We ran LDA (VWN) on CrOCl (space group Pmmn) and found that its maximum spin magnetic moment on a single atom is 2.607 Bohr magnetons.
We ran PBE+D3(BJ) on AsBiSb2SeTe5 (space group Cm) and found that its mean Sb–neighbor distance (6 nearest neighbors) is 3.065 Å and its mean As–neighbor distance (6 nearest neighbors) is 2.891 Å.
We ran DFT (PBEsol) on the (110) surface of PtNiAl2 (space group P4/mmm) (4.2 Å film) and found that its average nearest-neighbor distance is 2.481 Å, its film thickness t from the outermost nuclear positions is 2.140 Å and its shortest interatomic distance is 2.445 Å.
As measured, BaTiO3 (Amm2) has a volume of 12.87 Å³/atom (diffraction). We ran SevenNet-l3i5 (machine-learned potential) on orthorhombic barium titanium oxide and found that its V/N is 13.6 Å^3/atom.
In experiments on SiO2 (amorphous), the electron affinity is 0.9 eV (298 K). We ran HSE06@PBE on a (100) slab of stishovite (silicon dioxide) (slab thickness = 10.5 Å) and found that its E_vac − E_CBM is 3.32 eV.
Experimentally, NaBr (Fm-3m) has an electron affinity of 0.4 eV (experimental parameter quoted from the review by Poole et al.). When the (110) surface of rock-salt NaBr (space group Fm-3m) (16.7 Å film) is calculated with DFT (r2SCAN), the E_vac − E_CBM is 1.76 eV.
We ran r²SCAN+rVV10 on a 2D sheet of ordered In0.5Ga0.5S0.5Se0.5 (space group R3m) (4-layer slab) (remark: doubtful) and found that its E_vac − E_CBM is 3.92 eV.
When CoCuV (space group Imm2) is calculated with DFT (PBEsol), the V/N is 11.2 Å^3/atom.
When Fe2Ni3 (space group R-3m) is calculated with DFT (PBEsol), the unit-cell edge length a is 2.468 Å, the length of lattice vector c is 30.38 Å, the crystal density is 8.944 g/cm^3, the average nearest-neighbor distance is 2.463 Å and the shortest interatomic distance is 2.462 Å.
When the (010) titanium orthosilicate surface (space group Cmmm) (slab thickness = 9.6 Å) is calculated with DFT (PBE), the surface energy per unit area is 1.07 J/m².
We ran DFT (PBE) on BMnV (space group Fmmm) and found that its N(E) within ~0.4 eV of EF is 0.901 states/eV per atom, its electron spin polarization in an energy window around EF is 1.66 % and its maximum spin magnetic moment on a single atom is 0.307 Bohr magnetons.
In experiments on InSbSe3 (α, orthorhombic), the density is 6.07 g/cm³. When InSbSe3 (space group R3m) is calculated with PBE+D3(BJ), the unit-cell edge length a is 4.004 Å, the length of lattice vector c is 27.61 Å, the crystal density is 6.152 g/cm^3, the average nearest-neighbor distance is 2.764 Å and the mean interlayer spacing ⟨d⟩ is 9.204 Å.
We ran DFT (PBE) on Hf replacing Ta (HfTa) (site 1 of 2) in LaLuO8Ta2 (space group C2) (1 out of 4) (remark: doubtful) and found that its energy of substitution is 0.90 eV.
We ran LDA (VWN) on the (110) surface of ZrTiN2 (space group P4/mmm) (6.6 Å film) and found that its N(E) within ~0.2 eV of EF is 0.436 states/eV per atom.
When Ge3HfO16Si4 (space group P1) is calculated with DFT (PBEsol), the crystal density is 3.198 g/cm^3, the average nearest-neighbor distance is 1.671 Å, the unit-cell edge length a is 7.250 Å, the b lattice parameter is 7.260 Å, the length of lattice vector c is 7.544 Å and the mean Hf–neighbor distance (4 nearest neighbors) is 1.932 Å.
When the (001) ordered Hf0.5Ti0.5O2 surface (space group C2/m) (slab thickness = 12.9 Å) is calculated with DFT (PBEsol), the E_vac − E_CBM is 3.59 eV.
We ran DFT (PBE) on Co replacing Si (CoSi) (site 1 of 8) in CGe2Si4 (space group Cm) (1 out of 16) (remark: doubtful: it includes the strain energy of another functional's geometry) and found that its energy of substitution is 0.86 eV.
We ran DFT (PBEsol) on the (100) NiPtSi2 surface (space group Pmn21) (slab thickness = 3.5 Å) and found that its workfunction is 4.66 eV.
When the (100) lutetium nickel borocarbide surface (space group I4/mmm) (slab thickness = 5.1 Å) is calculated with DFT (r2SCAN), the workfunction is 4.28 eV.
When a neutral Mo vacancy in MnMoO4 (space group P2/c) (24-atom cell, from the pure elements) is calculated with DFT-LDA (remark: not the ground state), the ΔEf is 5.03 eV.
When a slab model of the (11-20) surface of ordered Mg0.5Zn0.5Se (approximately 8 Å thick) is calculated with DFT (PBEsol), the valence band maximum below the vacuum level is 6.05 eV.
We ran DFT (PBEsol) on a neutral P-on-Se antisite (4-fold site) in NaPSe2 (space group C2/m) (32-atom cell) and found that its calculated energy separation between the highest filled and lowest empty states is 0.215 eV.
In experiments on PbSe (Fm-3m), the volume is 28.45 Å³/atom (120 K, diffraction). We ran DFT (PBE) on clausthalite (lead(II) selenide) and found that its V/N is 29.9 Å^3/atom.
When the (11-20) CdPbSSe surface (space group R3m) (slab thickness = 6.1 Å) is calculated with HSE03, the calculated VBM–CBM gap is 2.56 eV.